First-principles data

1. Ta$_2$AgAl$_5$ [No. 123]: DFT-r2SCAN mass per unit volume 7.725 g/cm^3, mean NN distance 2.751 Å, length of lattice vector a 3.891 Å, unit cell dimension c 8.586 Å, average distance from the Ag site to its 12 nearest neighbors 2.835 Å
2. Zr2VCN2 [I4mm]: DFT-PBEsol (remark: doubtful) mass per unit volume 6.801 g/cm^3, mean NN distance 2.129 Å, length of lattice vector a 3.167 Å, unit cell dimension c 13.31 Å, average distance from the Zr site to its 6 nearest neighbors 2.247 Å
3. GaInN2 [P3m1]: DFT-PBEsol mass per unit volume 6.585 g/cm^3, mean NN distance 2.010 Å, length of lattice vector a 3.354 Å, unit cell dimension c 11.00 Å, average distance from the In site to its 4 nearest neighbors 2.117 Å
4. Os$_2$Al$_3$ [No. 139]: DFT-PBEsol mass per unit volume 11.25 g/cm^3, mean NN distance 2.559 Å, length of lattice vector a 3.100 Å, unit cell dimension c 14.17 Å, average distance from the Os site to its 14 nearest neighbors 2.785 Å [expt.: a = 3.106, c = 14.184 Å]
5. Hf$_2$Ni [No. 140]: DFT-PBEsol mass per unit volume 13.33 g/cm^3, mean NN distance 2.656 Å, length of lattice vector a 6.351 Å, unit cell dimension c 5.137 Å, average distance from the Ni site to its 10 nearest neighbors 2.674 Å [expt.: a = 6.405, c = 5.252 Å]
6. NaTl-type LiCd [No. 227]: DFT-PBEsol mass per unit volume 5.502 g/cm^3, mean NN distance 2.860 Å, length of lattice vector a 6.605 Å, average distance from the Cd site to its 8 nearest neighbors 2.860 Å [expt.: a = 6.69 Å (NaTl type)]
7. wurtzite beryllium sulphide [No. 186]: DFT-PBEsol mass per unit volume 2.407 g/cm^3, mean NN distance 2.093 Å, length of lattice vector a 3.411 Å, unit cell dimension c 5.623 Å, average distance from the S site to its 4 nearest neighbors 2.096 Å [expt.: BeS (ZnS type, F-43m): density = 2.36 g/cm³]
8. Mo$_2$CoNi [No. 47]: DFT-PBEsol mass per unit volume 10.20 g/cm^3, mean NN distance 2.595 Å, length of lattice vector a 2.612 Å, lattice constant b 3.694 Å, unit cell dimension c 5.224 Å, average distance from the Mo site to its 12 nearest neighbors 2.612 Å
9. Mo2Al3 [I4/mmm]: DFT-PBEsol mass per unit volume 5.993 g/cm^3, mean NN distance 2.636 Å, length of lattice vector a 3.308 Å, unit cell dimension c 13.82 Å, average distance from the Mo site to its 10 nearest neighbors 2.710 Å
10. AgAuS [No. 63]: DFT-PBEsol mass per unit volume 9.386 g/cm^3, mean NN distance 2.386 Å, length of lattice vector a 4.460 Å, lattice constant b 7.168 Å, unit cell dimension c 7.457 Å, average distance from the Au site to its 3 nearest neighbors 2.507 Å [expt.: AgAuS (petrovskaite): density = 9.44 g/cm³ (X-ray density)]
11. SrCa$_3$Te$_4$ [No. 221]: DFT-PBEsol mass per unit volume 4.592 g/cm^3, mean NN distance 3.190 Å, length of lattice vector a 6.380 Å, mean interatomic distance between strontium and its 6 nearest neighbouring atoms 3.190 Å, mean interatomic distance between calcium and its 6 nearest neighbouring atoms 3.190 Å
12. In$_2$AlP$_3$ [No. 164]: DFT-PBEsol mass per unit volume 5.132 g/cm^3, mean NN distance 2.626 Å, length of lattice vector a 3.766 Å, unit cell dimension c 9.209 Å, average distance from the P site to its 6 nearest neighbors 2.664 Å
13. NaZn$_3$ [No. 221]: DFT-PBEsol mass per unit volume 5.364 g/cm^3, mean NN distance 2.884 Å, length of lattice vector a 4.078 Å, average distance from the Zn site to its 12 nearest neighbors 2.884 Å
14. K$_2$Pt [No. 225]: DFT-PBEsol mass per unit volume 4.368 g/cm^3, mean NN distance 3.231 Å, length of lattice vector a 7.462 Å, average distance from the Pt site to its 8 nearest neighbors 3.231 Å
15. B2 CoGa [Pm-3m]: DFT-PBEsol mass per unit volume 9.328 g/cm^3, mean NN distance 2.459 Å, length of lattice vector a 2.840 Å, average distance from the Ga site to its 8 nearest neighbors 2.459 Å [expt.: a = 2.878 Å (diffraction)]
16. Ba$_2$ZnN$_2$ [No. 139]: DFT-PBEsol mass per unit volume 5.577 g/cm^3, mean NN distance 2.135 Å, length of lattice vector a 4.131 Å, unit cell dimension c 12.84 Å, average distance from the Ba site to its 5 nearest neighbors 2.863 Å [expt.: a = 4.152, c = 13.055 Å (diffraction)]